First-principles data

Sn (0001) (#194) (7.7 Å film with H-terminated surfaces) was studied in MACE-MPA-0 (machine-learned potential), where its γ (relative to bulk and molecular H2) equals 0.306 J/m^2.

Within SevenNet-0 (machine-learned potential), NiAl3 (11-20) (#166) (slab thickness = 7.0 Å) is found to have an E_surf of 1.1 J/m^2.

Within DFT-r2SCAN, In4GaAlN6 (010) (#8) (slab thickness = 10.2 Å) is found to have a mean distance to the closest neighbouring atom of 1.981 Å, an extent of the slab's atomic coordinates along the surface normal of 8.471 Å and a shortest nearest-neighbor distance of 1.868 Å.

Within DFT-PBEsol, Ni2GeSi (#4) is found to have a shortest nearest-neighbor distance of 2.335 Å.

Within DFT-PBE, BaSrF2I2 (11-20) (#166) (slab thickness = 8.5 Å) is found to have an electron affinity (EA) of 2.3 eV.

A neutral As-on-C antisite in Ca3VCAs2 (#187) (28-atom cell, μi = μi(pure element)) was studied in MACE-MPA-0 (machine-learned potential), where its formation energy E_f equals -2.2 eV.

Within DFT-PBE, a neutral Si-on-Mo antisite in W2MoSi6 (#21) (36-atom cell, μi = μi(pure element)) is found to have a formation energy E_f of 4.7 eV.

The (11-20) surface of CoNiSi4 (R-3m) (9.4 Å film) was studied in DFT-PBEsol, where its E_surf equals 1.8 J/m^2.

Ta3Nb2 (001) (#12) (slab thickness = 5.1 Å) was studied in DFT-PBEsol, where its E_vac − EF equals 3.5 eV.

InGa3P2Sb2 (#8) was studied in MACE-MPA-0 (machine-learned potential), where its average volume per atom equals 27 Å^3/atom.

Within rev-vdW-DF2, a neutral vacancy on the Mo sublattice in Ti2NbMoN4 (#164) (supercell of 32 atoms) is found to have a DOS within ~0.4 eV of EF of 0.631 states/eV per atom.

Within DFT-PBEsol, the (11-20) surface of hexagonal FeTe (P63/mmc) (4.0 Å film) is found to have a computed E_gap of 0.0 eV.

PtPdZn2 (001) (#63) (slab thickness = 6.1 Å) was studied in DFT-PBEsol, where its mean distance to the closest neighbouring atom equals 2.601 Å, its extent of the slab's atomic coordinates along the surface normal equals 4.156 Å and its shortest nearest-neighbor distance equals 2.572 Å.

A neutral S-on-Se antisite (site 2 of 5) in Sn3SSe5 (P3m1) (36-atom cell, from the pure elements) was studied in DFT (LDA), where its formation energy E_f equals -0.3 eV.

Measurements on LiPO2H2 (C2/m) find a = 9.356, b = 5.311, c = 6.543 Å (293 K, on the paper's own axes). Within PBE+D3(BJ), LiPO2H2 (#12) is found to have a lattice parameter a of 9.433 Å, a unit-cell parameter b of 5.257 Å, a c of 6.215 Å, a mass density of 1.650 g/cm^3, a mean distance to the closest neighbouring atom of 1.537 Å and a lattice parameter β (conventional cell) of 110.0 degrees.

Within PBEsol+D3(BJ), a sheet of SnGeBi4Te8 (Cm) (1 layer) (remark: doubtful) is found to have an ionisation energy of 5.1 eV.

A neutral native Ti interstitial in β-Bi2Ti4O11 (34-atom cell, μi = μi(pure element)) was studied in DFT-r2SCAN (remark: doubtful: it includes the strain energy of another functional's geometry), where its formation energy E_f equals -0.4 eV.

Within revPBE+D3, Zn2PI (11-20) (#156) (slab thickness = 8.1 Å) is found to have an electron affinity (EA) of 3.2 eV.

LaY2 (#187) was studied in PET-OMat-S (machine-learned potential), where its G_Hill equals 16.33 GPa, its Young's modulus (Voigt–Reuss–Hill average) equals 41.81 GPa, its C11 equals 52.26 GPa, its C12 equals 18.26 GPa, its C13 equals 21.79 GPa and its C33 equals 58.63 GPa.

An O dopant on a N site (3-fold site) in Sr6GaN5 (#193) (on 1 of 10 sublattice sites) was studied in AM05, where its computed widest gap in the density of states around EF equals 0.531 eV and its computed energy gap between occupied and unoccupied states equals 0.000 eV.

InTe (001) (#225) (slab thickness = 15.7 Å) was studied in DFT-PBEsol, where its E_vac − EF equals 4.6 eV.

The (010) surface of Sb4SeTe5 (C2/m) (4.2 Å film) was studied in DFT-PBEsol, where its ionisation energy equals 4.8 eV.

Li3Ag (110) (#225) (slab thickness = 11.3 Å) was studied in DFT-PBEsol, where its mean distance to the closest neighbouring atom equals 2.703 Å, its extent of the slab's atomic coordinates along the surface normal equals 9.322 Å and its shortest nearest-neighbor distance equals 2.618 Å.

The (110) surface of Ti2AuCu (P4mm) (9.0 Å film) was studied in DFT-r2SCAN, where its DOS within ~0.2 eV of EF equals 0.741 states/eV per atom.

Within DFT-PBEsol, Ti2CN (11-20) (#166) (slab thickness = 6.0 Å) is found to have an E_surf of 3.5 J/m^2.

Within DFT (LDA), a (11-20)-cut slab of RbSrCO3F (thickness ≈ 8 Å, S substituted for the outermost O) is found to have an electron affinity (EA) of 2.5 eV.

Within DFT-PBE, NiCu5 (010) (#12) (slab thickness = 7.2 Å) is found to have a mean distance to the closest neighbouring atom of 2.496 Å, an extent of the slab's atomic coordinates along the surface normal of 5.404 Å and a shortest nearest-neighbor distance of 2.482 Å.

An Au dopant on a Rh site in C16 Zr2Rh (on 1 of 8 sublattice sites) was studied in DFT-PBEsol, where its DOS within ~0.4 eV of EF equals 1.227 states/eV per atom.

A Cl dopant on a S site in Na4CaCS (#187) (on 1 of 4 sublattice sites) was studied in LAK (remark: doubtful: it includes the strain energy of another functional's geometry), where its substitution energy E_sub equals -0.2 eV.

In the lab, bulk MgGeO3 (Pbca) shows an optical gap of 5.68 eV (polycrystal, 295 K, diffuse reflectance). Within HSE06@PBE, MgGeO3 ilmenite (11-20) (slab thickness = 9.9 Å) is found to have a computed Eg (direct) of 4.364 eV.

phenacite-type Ge3N4 (0001) (slab thickness = 7.7 Å) was studied in DFT-PBEsol, where its mean distance to the closest neighbouring atom equals 1.796 Å, its extent of the slab's atomic coordinates along the surface normal equals 6.844 Å and its shortest nearest-neighbor distance equals 1.725 Å.

A Te dopant on a Sb site in InAlNSb (#160) (on 1 of 7 sublattice sites) was studied in DFT-PBE, where its DOS within ~0.4 eV of EF equals 0.234 states/eV per atom.